Calculated properties

PBEsol run on HgIn2PbCl4 in C2/m, monoclinic (remark: without LO-TO splitting) finished: ω_max(Γ) = 198 cm⁻¹
SevenNet-0+D3(BJ) (machine-learned potential) run on N in C2/c, at 2 GPa (remark: without LO-TO splitting) finished: ω_max(Γ) = 2439 cm⁻¹; vs experiment: N2 (Pa-3) at ambient pressure: highest zone-centre phonon 2328 cm⁻¹ (Raman)
PET-OMAD-S (machine-learned potential) run on zinc silicate in P-3m1, trigonal (remark: without LO-TO splitting) finished: ω_max(Γ) = 913 cm⁻¹
PBEsol run on MoAlB4 in P6/mmm, hexagonal (remark: without LO-TO splitting) finished: ω_max(Γ) = 907 cm⁻¹
r2SCAN+D3(BJ)-ATM run on hexagonal LiO in P63/mmc, +4.5% shear strain between [0001] and [11-20] (remark: without LO-TO splitting) finished: ω_max(Γ) = 843 cm⁻¹; vs experiment: unstrained LiO (P63/mmc): highest zone-centre phonon 790 cm⁻¹ (powder, Raman)
PET-MAD-S 1.6 (machine-learned potential) run on Ag2AlAsS4 in P1, triclinic (remark: without LO-TO splitting) finished: ω_max(Γ) = 491 cm⁻¹
r²SCAN run on BaCaAu4Si4 in Cmmm, orthorhombic (remark: without LO-TO splitting) finished: ω_max(Γ) = 392 cm⁻¹
WC run on Mg3GeO in Pm-3m, cubic (remark: without LO-TO splitting) finished: ω_max(Γ) = 419 cm⁻¹
PBEsol run on TlLaSTe in R3m, rhombohedral (remark: without LO-TO splitting) finished: ω_max(Γ) = 193 cm⁻¹
PBEsol run on In2GaAl2Sb5 in Imm2, orthorhombic (remark: without LO-TO splitting) finished: ω_max(Γ) = 306 cm⁻¹
r²SCAN run on Ag2GeSiS4 in Fmm2, orthorhombic (remark: without LO-TO splitting) finished: ω_max(Γ) = 523 cm⁻¹
r²SCAN run on Mg2Zn2STe3 in Pmm2, orthorhombic, cell parameters taken from Mg2Cd2STe3 (remark: without LO-TO splitting) finished: ω_max(Γ) = 295 cm⁻¹
r²SCAN run on Rb2TlI3 in Immm, orthorhombic, under biaxial strain of +1.5% in the (001) plane, other dimensions fixed (remark: without LO-TO splitting) finished: ω_max(Γ) = 78 cm⁻¹
PBEsol run on anatase-type zirconium dioxide (remark: without LO-TO splitting) finished: ω_max(Γ) = 618 cm⁻¹; vs experiment: ZrO2 (monoclinic, P21/c): highest zone-centre phonon 753 cm⁻¹ (powder, Raman spectroscopy)
PBEsol run on full-Heusler Co2FeAl, (001)-plane biaxial strain: -3% (remark: without LO-TO splitting) finished: ω_max(Γ) = 377 cm⁻¹
WC run on In4LaY in F-43m (remark: without LO-TO splitting) finished: ω_max(Γ) = 209 cm⁻¹